Simulation summary

PET-OMat-S (machine-learned potential) predicts that Ti2W2Ru in I4/mmm has a lowest optical-branch frequency at the BZ center (negative for an imaginary mode) of 113.1 cm^-1.
rigid-ion Morse (force field) gives Li2SnO3 (lithium stannate) in Cmmm, #65 (uniaxial strain ε = -1.2% along [100]) a lowest optical-branch frequency at the BZ center (negative for an imaginary mode) of 164.8 cm^-1.
PBEsol+D3(BJ) gives CNH6F in R3m (+0.5% biaxial strain in the (0001) plane) a lowest optical-branch frequency at the BZ center (negative for an imaginary mode) of 142.5 cm^-1.
GGA-PBEsol gives TiMoN in P4/nmm, #129 (in the HfMoN lattice) a lowest optical-branch frequency at the BZ center (negative for an imaginary mode) of 131.8 cm^-1.
r²SCAN predicts that Li2O (lithium oxide) in P42/mnm, #136 (biaxial ε∥ = -1.2%, (110) plane) has a lowest optical-branch frequency at the BZ center (negative for an imaginary mode) of 143.9 cm^-1, an orientationally averaged electronic relative permittivity εr,∞ of 2.811 and a n_avg (long-wavelength limit, mean over directions) of 1.677. Experimentally, unstrained Li2O (Fm-3m) has an electronic permittivity of 2.68 (infrared reflectivity). Experimentally, unstrained Li2O (cubic, Fm-3m) has a refractive index of 1.644 (at 589 nm, 298 K).
r2SCAN+D3(BJ) gives ordered HfSe0.75S1.25 in P3m1, #156 a lowest optical-branch frequency at the BZ center (negative for an imaginary mode) of 59.49 cm^-1.
SevenNet-l3i5 (machine-learned potential) gives Li4TeSeS4 in C2/m (remark: doubtful: it relaxed to a cell whose proportions differ from the given one's by over 8%) a lowest optical-branch frequency at the BZ center (negative for an imaginary mode) of -140.3 cm^-1.
GGA-PBEsol gives Rb3Ag3Sb2 in R-3m, #166 a lowest optical-branch frequency at the BZ center (negative for an imaginary mode) of 41.53 cm^-1, an orientationally averaged electronic relative permittivity εr,∞ of 8.185 and a n_avg (long-wavelength limit, mean over directions) of 2.861.
MACE-MPA-0 (machine-learned potential) predicts that Mg6PbO8 in Fm-3m has a lowest optical-branch frequency at the BZ center (negative for an imaginary mode) of 135.2 cm^-1.
HSE06 gives V7Cr in I4/mmm, #139 (biaxial ε∥ = -1.5%, (001) plane) a lowest optical-branch frequency at the BZ center (negative for an imaginary mode) of 106.1 cm^-1.
PET-OMAD-S (machine-learned potential) predicts that Li2CdSiSe4 in I-42m, #121 has a lowest optical-branch frequency at the BZ center (negative for an imaginary mode) of 54.32 cm^-1.
HSE12s gives Mo3In in P4/mmm, #123 a lowest optical-branch frequency at the BZ center (negative for an imaginary mode) of 124.9 cm^-1.
PET-MAD-S 1.6 (machine-learned potential) predicts that CaLuSeS in R3m, #160 has a lowest optical-branch frequency at the BZ center (negative for an imaginary mode) of 132.8 cm^-1.
r²SCAN gives GaAl3P3N in Pmm2 a lowest optical-branch frequency at the BZ center (negative for an imaginary mode) of 100.9 cm^-1.
HSE12 predicts that SrBaCu2As2 in P-3m1 has a lowest optical-branch frequency at the BZ center (negative for an imaginary mode) of 78.71 cm^-1.
r²SCAN predicts that CuAu-type copper indium sulfide (+3% biaxial strain parallel to (110), zero out-of-plane strain) has a lowest optical-branch frequency at the BZ center (negative for an imaginary mode) of 66.57 cm^-1.